Computed values

Formula; Space group; Theory; Volume [Å³/atom]; measured
Zr3Al4C6; R-3m; r²SCAN; 12; Zr3Al4C6 (R3m): volume = 11.97 Å³/atom (diffraction)
CaLa2Ga2; P4/mbm; r²SCAN; 30; -
MgPt6Sb; P4/mmm; r²SCAN; 16; -
NbFe4In; F-43m; r²SCAN; 14; -
SrAu2SnGe; P4/nmm; r²SCAN; 23; -
Ti2Mn5FeB2; P4/mbm; r²SCAN; 12; -
CaB2O4; Cc; r²SCAN; 10; CaB2O4 (Pccn): volume = 10.35 Å³/atom (diffraction)
KCuSbI6; C2; r²SCAN+U+rVV10; 41; -